First-principles data

Task: estimate the DFT-r2SCAN result for the (021) surface of TiW2O6 (P21/c).
Answer: γ_surf 1.29 J m⁻²

Task: estimate the r2SCAN+rVV10 result for H6SiC2P2O6 (R-3).
Answer: interlayer slip barrier per unit area 1.00 meV/Å² and barrier height for layer gliding (at the higher-barrier gap where there are two) 1.00 meV/Å²

Task: estimate the DFT-r2SCAN result for Sc12K2Ge3P2S10 (C2/m).
Answer: ΔHf -1.81 eV per atom

Task: estimate the r2SCAN+rVV10 result for LuLiCs2Cl6 (Fm-3m).
Answer: calculated minimum direct energy gap 5.78 eV

Q: What does r2SCAN+rVV10 give for TiAlRbO4 (P-1)?
A: The theoretical density is 4.14 g/cc, the energy above the convex hull of competing phases is 26 meV/atom and the energy of cohesion is 6.06 eV per atom.

Q: What does r2SCANh give for TaBe3N3 (P-6m2)?
A: The net spin moment is 0.00 μB/atom.

Task: estimate the r2SCAN+U result for Gd16Ti15O48B (P1).
Answer: net spin moment 1.21 μB/atom

Task: estimate the r2SCAN+rVV10, without spin-orbit coupling, over all directions result for GaS2 (P-1).
Answer: electron band mass 0.43 m_e

When SrF2 (Fm-3m) is measured, the volume is 16.26 Å³/atom (diffraction).
Q: What does DFT-r2SCAN give for cubic SrF2 (Fm-3m)?
A: The V/N is 16.2 Å³/atom.

Q: What does r2SCAN, harmonic give for Sn2Pd (Fm-3m)?
A: The softest optical mode frequency at the Γ point (r2SCAN, negative for an unstable mode) is 126 cm⁻¹, the maximum Γ-point phonon frequency ω_max (r²SCAN, no non-analytic term correction) is 138 cm⁻¹, the min. cell-doubling phonon freq. (r2SCAN, imaginary as negative) is 46 cm⁻¹, the most negative vibrational frequency with the r2SCAN meta-GGA (0 if all frequencies are real) is 0 cm⁻¹, the highest r2SCAN phonon frequency is 162 cm⁻¹ and the ⟨ωph⟩ (r2SCAN) is 108 cm⁻¹.

Task: estimate the DFT-r2SCAN result for the (114) face of TiFeSr2O6 (I4/m).
Answer: γ_surf 1.09 J m⁻²

Q: What does PBEsol ΔSCF, scaled to measurement give for Al2BeMgBaN4 (I4/m)?
A: The est. first 4f-to-5d transition energy of Ce(III) in absorption is 2.05 eV.

In experiments on CaSiO3 (phase not stated), the formation enthalpy is -378.6 kcal/mol (298 K).
Q: What does DFT-r2SCAN give for CaSiO3 (C2/c)?
A: The ΔHf is -3.23 eV per atom.

Q: What does the Bethe-Salpeter equation (on r2SCAN's bands) give for Cs8Pb7SnO12 (P1) (gap: G0W0)?
A: The S1 exciton binding energy (BSE) is 0.896 eV, the energy of the first non-dark singlet exciton relative to the lowest singlet is 0.000 meV and the singlet–triplet energy gap ΔEST is 437.2 meV.

Task: estimate the DFT-r2SCAN result for AlLuO3 (Ia-3).
Answer: V/N 11.2 Å³/atom

Q: What does DFT-PBEsol give for Ta15C13 (Immm)?
A: The calculated energy band gap is 0.00 eV.

Task: estimate the DFT-r2SCAN result for the (0001) face of WSnNaRb2Cs2O3F9 (R3m).
Answer: γ_surf 0.26 J m⁻²

Q: What does DFT-r2SCAN give for a neutral vacant Sc site in Sc4La4PS10Cl (P1) (at the Sc-rich extreme)?
A: The formation enthalpy is 6.07 eV.

Q: What does DFT-r2SCAN give for ScTi8N9 (I4/mmm)?
A: The G-modulus is 196 GPa and the elastic modulus (E) is 479 GPa.

Experiment gives MgTe (phase not stated) a cohesive energy of 2.86 eV per atom (heats of formation). Experiment gives MgTe (wurtzite, P63mc) a density of 3.85 g/cm³.
Q: What does r2SCAN+rVV10 give for NiAs-type MgTe (P63/mmc)?
A: The theoretical density is 4.85 g/cc and the energy of cohesion is 3.17 eV per atom.

Q: What does DFT-r2SCAN give for Re2B3 (P-3m1)?
A: The ΔHf is -0.42 eV per atom.

Q: What does r2SCAN+rVV10 give for chalcopyrite BeGeP2?
A: The B0 is 93 GPa.

Task: estimate the r2SCAN+rVV10 result for GdBi17Sb6Se36 (Pm).
Answer: ΔHf -0.45 eV per atom

Task: estimate the DFT-r2SCAN result for Cu2NiAl (Pmma).
Answer: G-modulus 42 GPa and elastic modulus (E) 116 GPa

Task: estimate the DFT-r2SCAN result for the (105) surface of MgNb2Ir2Zn3 (I-42d) (remark: may be polar).
Answer: γ_surf 2.10 J m⁻²

Task: estimate the r2SCAN+rVV10 result for the (001) face of SnCd14Te16 (I-42m).
Answer: γ_surf 0.42 J m⁻²

Task: estimate the DFT-r2SCAN result for the (102) face of ordered CdTe0.25Se0.75 (I-42m).
Answer: γ_surf 0.33 J m⁻²

Task: estimate the DFT-r2SCAN result for Ta4CaO11 (P6322).
Answer: self-trapped hole (STH) binding energy 0.75 eV and depth of the hole polaron level 2.11 eV

Q: What does DFT-r2SCAN give for VCrO4 (Cmmm)?
A: The G-modulus is 116 GPa and the elastic modulus (E) is 302 GPa.

Q: What does DFT-HSE06 give for Mg3B2N4 (P2/c)?
A: The calculated minimum direct energy gap is 3.92 eV, the theoretical density is 1.91 g/cc and the energy above the convex hull of competing phases is 96 meV/atom.

Task: estimate the DFT-r2SCAN result for TiB3O6 (Pnma).
Answer: B0 43 GPa

Q: What does r2SCAN+rVV10 give for InTaF8 (P4/m)?
A: The net spin moment is 0.00 μB/atom.